First-principles data

Experimentally, HPN2 (P212121) has a = 4.655, b = 4.659, c = 7.056 Å (synchrotron and neutron powder diffraction, on the paper's own axes). HPN2 [P212121] was studied in HSE, where its lattice constant a equals 4.708 Å, its lattice constant b equals 4.733 Å and its lattice constant c equals 7.027 Å.
Within HSEsol, Ag$_3$MgCa$_2$ [P$\bar{3}$m1, No. 164] is found to have a density of states within about 0.4 eV of the Fermi level of 0.427 states/eV per atom.